Calculated properties

* WMo3O12 (space group Pm, no. 6), ε = +1.5% along [100], all other strain components zero: rVV10 calculated E_gap 1.70 eV
* CaPbF4 (space group R-3m): r²SCAN V/N 15.1 Å^3/atom
* PtCdPb (space group P-42m, no. 111): GGA-PBE mass density 11.73 g/cm^3, mean nearest-neighbor separation 2.860 angstrom, unit cell dimension a 6.646 angstrom, unit-cell parameter c 6.600 angstrom
* Zn2STe (space group P3m1, no. 156): PET-MAD-S 1.6 (machine-learned potential) Voigt–Reuss–Hill shear modulus 28.17 GPa, Hill Young's modulus E_H 72.69 GPa, elastic stiffness constant C11 95.64 GPa, elastic stiffness constant C12 40.11 GPa, elastic stiffness constant C13 33.96 GPa, elastic stiffness constant C33 112.8 GPa
* NiIr (space group Fd-3m): MACE-MPA-0 (machine-learned potential) v_t (polycrystal) 2.909 km/s, Debye temperature from elastic wave velocities 411.3 K
* MgSc2GeO6 (space group P2_1/c, no. 14), external pressure of 15 GPa: HSE calculated lowest direct bandgap 6.645 eV
* Ga3AlN4 (space group Cm), +3% biaxial strain in the (001) plane: GFN1-xTB (tight binding) strain-induced change in total energy 11.79 meV/atom, mean in-plane stress (negative in compression) 4.784 GPa
* SnSi3C4 (space group P3m1, no. 156): GFN1-xTB (tight binding) calculated E_gap 1.83 eV
* CoNi3Sn4 (space group R3, no. 146): DFT-LDA density of states within about 0.2 eV of the Fermi energy 0.632 states/eV per atom
* CsRbSnBrI5 (space group Imm2, no. 44): PBE+D3(BJ) (remark: doubtful: so small a gap may close between the k-points) calculated E_gap 0.05 eV
* TaTe2 (tantalum ditelluride) (space group Cmce, no. 64), keeping the ReTe2 lattice: DFT-LDA density of states within about 0.4 eV of the Fermi energy 0.597 states/eV per atom
* t-barium tetrafluorostannate, uniaxial [110] strain of +1%: PBE+D3(BJ) calculated E_gap 3.51 eV
* W2CoNiSi2 (space group R-3m): r²SCAN magnetization M 0.27 μB/atom
* SnGe2O6 (space group C2/c, no. 15), biaxially strained by +0.5% in the (001) plane: rigid-ion Morse (force field) (remark: without LO-TO splitting) maximum zone-center phonon frequency (no LO-TO splitting) 1026 1/cm
* sibirskite (CaHBO3), biaxially strained by -2% in the (001) plane: HSE06@PBE calculated lowest direct bandgap 6.755 eV
* BaSnO3 (space group I4/m), on the lattice of BaTiO3: r²SCAN mean nearest-neighbor separation 2.091 angstrom, ⟨d_NN⟩ (Sn site, 4-fold coordination) 2.016 angstrom
* GaSe (gallium selenide), isolated sheet: SCAN valence band maximum below the vacuum level 6.05 eV
* MgCuW2O8 (space group P2, no. 3): GGA-PBEsol (remark: doubtful) density of states within about 0.4 eV of the Fermi energy 0.221 states/eV per atom, maximum spin magnetic moment on a single atom 0.621 Bohr magnetons
* NaIO2F2 (space group Cmcm): vdW-DF2 calculated lowest direct bandgap 3.200 eV
* ZnGeN2 (zinc germanium nitride) (space group P-6m2, no. 187): PBE+D3 V/N 13.5 Å^3/atom; vs measured: ZnGeN2 (Pna21): volume = 11.40 Å³/atom (diffraction)
* HfSnTe2Se2 (space group C2, no. 5), uniaxial [100] strain of +1.5%: r²SCAN V/N 37.1 Å^3/atom
* La3TiO6 (space group P-62m, no. 189): r²SCAN calculated E_gap 0.00 eV
* TaNbO5 (space group Cm, no. 8): AM05 reciprocal of the direction-averaged inverse hole effective mass 2.161 m_e
* InAlO3 (space group R-3): MACE-MPA-0+D3(BJ) (machine-learned potential) elastic stiffness constant C44 84.91 GPa, Poisson's ratio (Hill) 0.299, polycrystalline P-wave velocity 7.327 km/s, v_t (polycrystal) 3.923 km/s, Debye temperature from elastic wave velocities 593.5 K